vdW-DF-C09 gives murdochite-type Mg6MnO8 (remark: doubtful) a harmonic mean of the directional hole effective masses of 5.518 mₑ.
r²SCAN predicts that L10 CoPt (#123) has a density of states within about 0.2 eV of the Fermi energy of 0.759 states/eV per atom, a mean carrier speed at the Fermi energy of 4.577 10⁵ m/s, an electron spin polarization in an energy window around EF of -64.96 % and a maximum local spin moment of 2.208 μB. In the lab, it shows an ordered moment of 1.7 μB (for Co, on a powder).
r²SCAN predicts that SrCaPt4Sb4 (#99) ((001) in-plane biaxial strain of +1.5%) has a ⟨σ∥⟩ (tension positive) of 1.262 GPa.
HSE gives CuCd2GaTe4 (#31) a theoretical Eg (direct) of 1.343 eV and an optical transition energy (median) of 4.820 eV.
MACE-MPA-0+D3(BJ) (machine-learned potential) predicts that Pb3O4 (red lead) (#55) ((001) in-plane biaxial strain of +1%) has an energy difference ΔE with respect to the unstrained lattice of 0.895 meV atom⁻¹ and a ⟨σ∥⟩ (tension positive) of 0.811 GPa.
GGA-PBEsol gives La3CoO (#221) a density of states within about 0.2 eV of the Fermi energy of 1.286 states/eV per atom, an electron spin polarization in an energy window around EF of -16.58 % and a maximum local spin moment of 1.558 μB.
HSEsol gives an isolated sheet of GeBiSbTe4 (biaxially strained in plane by +2.4%) a theoretical bandgap energy of 0.33 eV.
HSE06+D3(BJ) gives C2I4O2Pt2 (#15) (+1.6% (010) biaxial strain, out-of-plane dimension fixed) a theoretical Eg (direct) of 2.639 eV.
rev-vdW-DF2 gives SnTe2 (P63mc) (-1.5% uniaxial strain along [0001]) a cell volume per atom of 31.3 A^3/atom.
GGA-PBEsol predicts that Mg2Sc2Li (I4/mmm) has a density of states within about 0.2 eV of the Fermi energy of 1.026 states/eV per atom.
r²SCAN gives LiFeSe2 (I-42d) (remark: not the ground state; doubtful: it relaxed to a cell whose proportions differ from the given one's by over 8%) a cell volume per atom of 23.6 A^3/atom.
GGA-PBEsol gives Ni9AuSb2 (#123) a magnetic moment per atom of 0.02 Bohr magnetons per atom.
HSE gives LuAlH6 (#166) a theoretical Eg (direct) of 3.811 eV.
HSE06+D3(BJ) predicts that CH4N2Te (#18) has a theoretical Eg (direct) of 2.850 eV and a harmonic mean of the directional hole effective masses of 0.889 mₑ.
r²SCAN gives gamma-manganese sulfide (at p = 3 GPa) (remark: not the ground state) a maximum local spin moment of 4.238 μB. In the lab, MnS (wurtzite, P63mc) at ambient pressure shows an ordered moment of 5 μB (for Mn).
LDA gives Fe2AuPdNi4 (#123) a K0 of 232 GPa.
HSE gives IrCuAl2 (#67) ([010] axis strained uniaxially by -1.6%) a theoretical bandgap energy of 0.00 eV.
AM05 gives Ag4Al3 (I4mm) (+2.4% biaxial strain in the (001) plane) a theoretical bandgap energy of 0.00 eV.
vdW-DF2 predicts that MgCdPd4Ga2 (#123) has a cell volume per atom of 17.5 A^3/atom.
HSE predicts that Ag2HfSO6 (#225) (at p = 7.5 GPa) has a theoretical Eg (direct) of 4.569 eV and a harmonic mean of the directional hole effective masses of 2.482 mₑ.
rVV10 predicts that C10H5ClF2P2OS (#2) has a cell volume per atom of 13.3 A^3/atom.
OFR2 gives Sr2CoGa2O6 (#12) an average electron effective mass of 0.37 mₑ.
HSE predicts that La2InO2 (#139) ((001) in-plane biaxial strain of -1.6%) has a density of states within about 0.2 eV of the Fermi energy of 0.469 states/eV per atom, an energy difference ΔE with respect to the unstrained lattice of 4.391 meV atom⁻¹ and a ⟨σ∥⟩ (tension positive) of -1.920 GPa.
MACE-MPA-0 (machine-learned potential) gives Zr3NO (#148) a lowest Γ-point phonon frequency excluding acoustic modes (imaginary reported as negative) of 129.6 cm-1.